Simulation summary

* Li2Na3Ag3Se4 (Cm): DFT (PBE) (remark: doubtful) hole effective mass (harmonic mean over directions) 0.424 m_0
* ordered Ge0.5Si0.5O2 (Pmn21, orthorhombic), (001) in-plane biaxial strain of +2.4%: DFT (PBEsol) hole effective mass (harmonic mean over directions) 1.394 m_0, strain energy Es 14.52 meV atom⁻¹, mean in-plane stress (negative in compression) 11.20 GPa
* SnSiC2 (P3m1), -3% uniaxial strain along [0001]: PW91 hole effective mass (harmonic mean over directions) 0.555 m_0
* Cd3SnS2Se2 (P3m1): PBEsol+U (remark: doubtful) hole effective mass (harmonic mean over directions) 1.227 m_0
* InGa2AlSe4 (P3m1), +2% biaxial strain in the (0001) plane: DFT-LDA (remark: doubtful: the gap is so narrow that the bands may be inverted) hole effective mass (harmonic mean over directions) 0.114 m_0
* LiBiSn2O6 (R3), at 4 GPa: DFT (PBE) hole effective mass (harmonic mean over directions) 1.581 m_0
* thortveitite-type In2Ge2O7 (C2/m), +5.4% shear strain between [100] and [010]: DFT (PBE) hole effective mass (harmonic mean over directions) 1.280 m_0
* ZnSnO2 (P4mm, tetragonal), under 4 GPa pressure: DFT-LDA hole effective mass (harmonic mean over directions) 0.474 m_0
* TaNbO5 (Pm, monoclinic), (001) in-plane biaxial strain of +2%: r2SCAN meta-GGA (remark: doubtful) hole effective mass (harmonic mean over directions) 2.217 m_0
* villiaumite (sodium fluoride): GLLB-SC (remark: doubtful) hole effective mass (harmonic mean over directions) 3.419 m_0
* Cu2InAlO4 (P2/m): PW91 hole effective mass (harmonic mean over directions) 1.237 m_0
* cubic cesium lead tribromide, ε = +1.6% along [111], all other strain components zero: r2SCAN meta-GGA hole effective mass (harmonic mean over directions) 0.187 m_0, strain energy Es 0.778 meV atom⁻¹, σ_uniaxial (tensile > 0) 0.430 GPa; vs expt.: unstrained CsPbBr3 (Pnma): hole mass 0.26 m_e (angle-resolved photoelectron spectroscopy)
* rock-salt sodium bromide (Fm-3m, cubic), under 6 GPa pressure: r2SCAN meta-GGA hole effective mass (harmonic mean over directions) 0.864 m_0, melting point 1717 K; vs expt.: NaBr (NaCl type, Fm-3m) at ambient pressure: melting point 747 °C
* GaBP2 (P3m1, trigonal), (0001) in-plane biaxial strain of +0.8%: GLLB-SC hole effective mass (harmonic mean over directions) 0.334 m_0
* ordered ZnS0.625Se0.375 (P3m1, trigonal), (0001) in-plane biaxial strain of +2%: GLLB-SC hole effective mass (harmonic mean over directions) 0.474 m_0
* SnC (R3m), +1.5% biaxial strain in the (0001) plane: DFT (PBE) hole effective mass (harmonic mean over directions) 0.139 m_0, strain energy Es 6.782 meV atom⁻¹, mean in-plane stress (negative in compression) 4.288 GPa
* Mg2AsF (R3m, rhombohedral): DFT (PBE) hole effective mass (harmonic mean over directions) 0.279 m_0
* KCa4AsO3 (P-6m2, hexagonal): r2SCAN meta-GGA hole effective mass (harmonic mean over directions) 2.296 m_0
* LaY3O6 (Cm, monoclinic): DFT-LDA hole effective mass (harmonic mean over directions) 0.991 m_0
* Sr2ScTaO6 (P4/mmm), +3.6% shear strain between [110] and [001]: DFT-LDA (remark: doubtful) hole effective mass (harmonic mean over directions) 1.401 m_0
* ordered Mg0.25Cd0.25Zn0.5O (Pm, monoclinic): r2SCAN meta-GGA hole effective mass (harmonic mean over directions) 0.724 m_0
* high tridymite (silicon dioxide), (0001) in-plane biaxial strain of +2%: DFT (PBEsol) (remark: doubtful) hole effective mass (harmonic mean over directions) 1.500 m_0, strain energy Es 11.48 meV atom⁻¹
* BiCuSeO (P4/nmm, tetragonal): DFT-LDA (remark: doubtful: the gap is so narrow that the bands may be inverted) hole effective mass (harmonic mean over directions) 0.438 m_0; vs expt.: hole mass 0.6 m_e (powder)
* HfZrTi2O8 (C2/m), +1% biaxial strain in the (100) plane, other dimensions held: r2SCAN meta-GGA hole effective mass (harmonic mean over directions) 1.984 m_0, strain energy Es 3.550 meV atom⁻¹, mean in-plane stress (negative in compression) 5.283 GPa
* GaAlB2N4 (Amm2), +2% uniaxial strain along [100]: DFT-LDA hole effective mass (harmonic mean over directions) 0.656 m_0
* ordered In0.25Sc0.625Al0.125N (P3m1, trigonal): PW91 hole effective mass (harmonic mean over directions) 0.970 m_0
* CoMgCr4O8 (F-43m, cubic): r2SCAN meta-GGA (remark: not the ground state; doubtful) hole effective mass (harmonic mean over directions) 3.091 m_0
* Na5AgF6 (P2/m, monoclinic), uniaxially strained by +1.6% along [100]: DFT-LDA (remark: doubtful) hole effective mass (harmonic mean over directions) 8.842 m_0
* chalcopyrite MgSiAs2 (I-42d): GLLB-SC hole effective mass (harmonic mean over directions) 0.289 m_0
* ordered MnS0.5Se0.5 (C222, orthorhombic): TPSS (remark: doubtful) hole effective mass (harmonic mean over directions) 1.719 m_0
* Ba2ZrPbO6 (Fm-3m, cubic): DFT (PBE) (remark: doubtful) hole effective mass (harmonic mean over directions) 1.294 m_0
* Cs3LaBr6 (Fm-3m, cubic), fixed Cs3YBr6 cell: DFT (PBEsol) (remark: doubtful) hole effective mass (harmonic mean over directions) 2.229 m_0